Computed values

hcp Ni, ε_[1-100] = +1.6%, uniaxial / MEAM (force field) / average volume per atom 11 Å^3/atom; vs expt.: unstrained Ni (Fm-3m): volume 10.94 Å³/atom (293 K, diffraction)
Bi2Se3 [Pnma] / PBE+D3(BJ) / computed Eg 0.9 eV; vs expt.: Bi2Se3 (tetradymite, R-3m): band gap 0.27 eV (298 K)
Ti₂SrBaO₆ [#160], +2% biaxial strain parallel to (0001) / HSEsol / computed Eg 3.6 eV; vs expt.: Ba0.5Sr0.5TiO3 (alloy, Pm-3m): optical gap 3.96 eV (film)
Zn₆MgO₇ [#12], ε_[010] = +2.4%, uniaxial / rigid-ion Morse (force field) / average volume per atom 9 Å^3/atom
FeTaAs [#62] / PBE / max. atomic spin moment ms 0.000 μB
W₄VGeSi₉ [#107] / MACE-MPA-0 (machine-learned potential) / average volume per atom 14 Å^3/atom
MoWS₂Se₂ [#187], ε_[1-100] = +1.5%, uniaxial / LDA (VWN) / mh* (harmonic average over directions) 0.725 mₑ
ordered In₀.₂Ga₀.₈ [#125] / PBEsol / ΔEf 0.1 eV atom⁻¹
niccolite (NiAs), ε_[11-20] = +0.75%, uniaxial / LDA / DOS near EF (about ±0.2 eV) 0.573 states/eV per atom / energy relative to the unstrained structure 0.245 meV atom⁻¹ / axial stress under uniaxial loading (tensile positive) 0.762 GPa
ordered In₀.₇₅Ga₀.₂₅Se [#156], +1% biaxial strain parallel to (0001), zero out-of-plane strain / LDA (remark: doubtful: the gap is so narrow that the bands may be crossed or inverted) / computed lowest direct bandgap 0.072 eV
SnSiO4 [F-43m] / PBE / Poisson's ratio (Voigt–Reuss–Hill average) 0.400 / polycrystalline longitudinal elastic wave velocity vl 7.229 km s⁻¹ / isotropic aggregate VS 2.950 km s⁻¹ / Debye temperature ΘD from the average sound velocity 350.6 K
ordered Ge₀.₂₅Si₀.₇₅ [#115] / GFN1-xTB (tight binding) / average volume per atom 23 Å^3/atom
AgAu [#59] / PBEsol / DOS near EF (about ±0.2 eV) 0.288 states/eV per atom / average band velocity magnitude at EF 11.24 10⁵ m/s
TaVSe5 [Pm] / PBE / average volume per atom 35 Å^3/atom
smithsonite (ZnCO3) [R-3c] / PBE (remark: without LO-TO splitting) / top zone-centre optical mode 1369 cm^-1; vs expt.: highest zone-centre phonon 1408 cm⁻¹ (powder, Raman)
ZrSiC₂ [#156] / HSE03 / computed Eg 1.1 eV
Zn₂SrGe₂ [#139], +2% biaxial strain parallel to (001), zero out-of-plane strain / PBE / DOS near EF (about ±0.2 eV) 0.244 states/eV per atom / energy relative to the unstrained structure 5.915 meV atom⁻¹ / average in-plane stress (tensile positive) 2.213 GPa
ordered W₀.₂₅Mo₀.₇₅S₂ [#187], +2% biaxial strain parallel to (0001) / PBE+D3(BJ) / average volume per atom 18 Å^3/atom
TaGaSe₄ [#10] / rev-vdW-DF2 / ΔEf -0.6 eV atom⁻¹
PdPt₃GeSi₃ [#6], ε_[100] = +1%, uniaxial / LDA / DOS near EF (about ±0.2 eV) 0.236 states/eV per atom / energy relative to the unstrained structure 0.644 meV atom⁻¹ / axial stress under uniaxial loading (tensile positive) 1.580 GPa
BaPbZrNbO6 [Pmm2] / r2SCAN / computed Eg 0.0 eV
Pb₆SSe₂Te₃ [#156] / rev-vdW-DF2 / electron effective mass m* 0.36 mₑ
Pb₃BiK₂ [#166] / SevenNet-l3i5 (machine-learned potential) / ΔEf -0.3 eV atom⁻¹
SiIn [I-4m2], at 0.5 GPa / PBEsol / unit cell dimension a 5.307 Å / c-axis lattice parameter 2.908 Å / mass per unit volume 5.794 g/cm3 / mean nearest-neighbour (NN) spacing 2.751 Å / shortest Si nearest-neighbour distance 2.751 Å / maximum distance from Si to its first-shell neighbors 2.908 Å
NbMoN [#156] / MACE-MPA-0 (machine-learned potential) / polycrystalline shear modulus in the Voigt-Reuss-Hill approximation 31.82 GPa / Young's modulus E in the Hill approximation 91.68 GPa / stiffness matrix element C11 364.2 GPa / stiffness matrix element C12 158.8 GPa / stiffness matrix element C13 220.6 GPa / stiffness matrix element C33 401.1 GPa
AlF₃ [#221] / PBEsol / low-frequency dielectric constant 5; vs expt.: AlF3 (R-3c): static permittivity 6
HfVN2 [P-6m2], -1.2% biaxial strain in the (0001) plane / PET-OMat-S (machine-learned potential) / energy relative to the unstrained structure 4.454 meV atom⁻¹ / average in-plane stress (tensile positive) -5.970 GPa
rock-salt SnTe [Fm-3m], +2% biaxial strain in the (001) plane / PBEsol / energy relative to the unstrained structure 10.03 meV atom⁻¹ / average in-plane stress (tensile positive) 2.454 GPa
zinc blende ZnSe [#216] / PBE / computed lowest direct bandgap 1.167 eV; vs expt.: band gap 2.58 eV (298 K, direct)
Ge₂Sc₂Te₅ [#164] / rev-vdW-DF2 / average volume per atom 29 Å^3/atom
ordered Sn₀.₂₅Si₀.₇₅C [#215] / GFN1-xTB (tight binding) / polycrystalline shear modulus in the Voigt-Reuss-Hill approximation 116.2 GPa / Young's modulus E in the Hill approximation 289.9 GPa / stiffness matrix element C11 297.8 GPa / stiffness matrix element C12 138.2 GPa / stiffness matrix element C44 149.4 GPa
Sr2TiGeO6 [Fm-3m] / SevenNet-l3i5 (machine-learned potential) / average volume per atom 12 Å^3/atom